| Crystal | Space group | System | Method | Remark | Result | experiment |
|---|---|---|---|---|---|---|
| Cs₂O | #62 | - | SevenNet-l3i5+D3(BJ) (machine-learned potential) | - | E_f -1.03 eV/atom | Cs2O (R-3m): formation enthalpy -82.1 kcal/mol, or -1.19 eV/atom (298 K) |
| pyrochlore Lu2Ti2O7 | Fd-3m | at 2 GPa | vdW-DF2 | doubtful | orientationally averaged effective hole mass (harmonic average) 1.190 m_e | - |
| alpha-MoSi2 | I4/mmm | -1.2% uniaxial strain along [001] | PBE | - | near-Fermi-level density of states (DOS, window half-width ≈ 0.2 eV) 0.081 states/eV per atom; energy relative to the unstrained structure 3.004 meV atom⁻¹; uniaxial stress (tension positive) -5.795 GPa | - |
| 1T-HfS₂ | - | -1.5% biaxial strain in the (0001) plane | GW (G₀W₀@LDA) | - | calculated E_gap 1.67 eV | unstrained HfS2 (CdI2-type layered hexagonal, P-3m1): band gap 2.01 eV (single crystal, 300 K, optical absorption) |
| Na3AgO | Pm-3m | -2.4% biaxial strain in the (001) plane | LDA | - | lowest zone-centre optic mode frequency (negative when imaginary) 92.43 cm-1 | - |
| cubic CaZrO3 | Pm-3m | at 3 GPa | r2SCAN | - | effective mass of electrons 0.52 m_e | - |
| Ge₈SSe₇ | #6 | +1.5% biaxial strain in the (001) plane | rev-vdW-DF2 | - | orientationally averaged effective hole mass (harmonic average) 0.456 m_e; energy relative to the unstrained structure 2.856 meV atom⁻¹; mean in-plane stress (negative in compression) 1.326 GPa | - |
| rock-salt GaN | #225 | - | revPBE | doubtful: it includes the strain energy of another functional's geometry | total energy per atom referenced to the wurtzite (B4) structure 487.1 meV atom⁻¹ | - |
| AlAs₃Ga₂ | #44 | +2% biaxial strain in the (001) plane | revPBE | - | orientationally averaged effective hole mass (harmonic average) 0.123 m_e | - |
| GaBAsSb | P3m1 | - | PET-MAD-S 1.6 (machine-learned potential) | doubtful: it relaxed to a cell whose proportions differ from the given one's by over 8%; without LO-TO splitting | highest Γ-point phonon frequency 657 cm-1 | - |
| F₄LaRb | #166 | +1.6% biaxial strain in the (0001) plane | PBE0@PBE | doubtful: the result may have an error that comes from the set-up or the analysis | calculated direct band gap 11.66 eV | - |
| S₄Se₄SnW₃ | #25 | - | PBE+D3(BJ) | - | density ρ 7.684 g/cm^3; average nearest-neighbor distance 2.476 Å; length of lattice vector a 3.252 Å; lattice constant b 12.41 Å; lattice constant c 5.967 Å; average of the 6 shortest interatomic distances from the W site 2.484 Å | - |
| CaHg₂O₅Sn | #156 | - | HSEsol | - | calculated E_gap 0.29 eV | - |
| Lu2TaNbO8 | P2 | -2.4% biaxial strain in the (010) plane | PBE | - | average volume per atom 12.1 A^3/atom | - |
| NiO₆Sc₃ | #36 | - | PBE+U | - | E_f -3.10 eV/atom | - |
| CoCuIn₃ | #156 | +2% biaxial strain in the (11-20) plane, other dimensions held | PBE | - | average nearest-neighbor distance 2.692 Å; shortest bond length from In to its first coordination sphere 2.661 Å; maximum distance from In to its first-shell neighbors 3.441 Å | - |
| Ge₂NbSi₆W₃ | #8 | - | PBEsol | - | density ρ 9.455 g/cm^3; average nearest-neighbor distance 2.614 Å; length of lattice vector a 7.994 Å; lattice constant b 4.587 Å; lattice constant c 9.179 Å; conventional unit cell angle β 90.01 ° | - |
| Ga₂In₂SSe₃ | #160 | -1.6% biaxial strain in the (0001) plane | PBE+D3(BJ) | - | calculated direct band gap 0.691 eV | - |
| AlB₂ | #191 | +2.25% biaxial strain in the (10-10) plane | rSCAN | - | average volume per atom 8.7 A^3/atom | - |
| GeIn₈O₁₆Si | #2 | - | MACE-MPA-0+D3(BJ) (machine-learned potential) | - | bulk modulus 73 GPa | - |
| Nb3In | Pm-3n | - | PET-OMAD-S (machine-learned potential) | - | average volume per atom 18.2 A^3/atom | volume 18.64 Å³/atom (diffraction) |
| CrLiO₂ | #12 | - | LDA | - | average volume per atom 8.1 A^3/atom | CrLiO2 (R-3m): volume 8.76 Å³/atom (diffraction) |
| S₇SeW₄ | #156 | +1% biaxial strain in the (0001) plane | PBE+D3(BJ) | - | length of lattice vector a 3.201 Å; lattice constant c 24.35 Å; density ρ 7.986 g/cm^3; average nearest-neighbor distance 2.425 Å; shortest bond length from W to its first coordination sphere 2.409 Å; maximum distance from W to its first-shell neighbors 2.529 Å | - |
| Ga₃InO₆ | #146 | -0.8% biaxial strain in the (0001) plane | PET-OMAD-S (machine-learned potential) | - | energy relative to the unstrained structure 1.766 meV atom⁻¹; mean in-plane stress (negative in compression) -3.401 GPa | - |
| HfGe5N8 | I-4 | - | PET-MAD-S 1.6 (machine-learned potential) | - | bulk modulus 187 GPa | - |
| Re₂Se₇TeW₂ | #156 | - | PBE+D3(BJ) | - | magnetic moment per atom 0.07 μB per atom | - |
| As₂IrLaNi | #154 | - | PBE | - | largest local spin magnetic moment μ_spin 0.000 μ_B | - |
| AlGaN₂ | #156 | - | PBE | - | average volume per atom 11.2 A^3/atom | - |
| zinc-blende GaSb | #216 | +1.6% biaxial strain in the (110) plane | LDA | - | average volume per atom 28.4 A^3/atom | - |
| AlInO₃ | #161 | - | SCAN | - | orientationally averaged effective hole mass (harmonic average) 2.748 m_e | - |
| Cd₂STe | #156 | P3m1 order with 25% unlike pairs | PBEsol | - | average volume per atom 29.4 A^3/atom | - |
| HfO₆Pb₂Sn | #99 | - | SCAN | - | effective mass of electrons 0.34 m_e | - |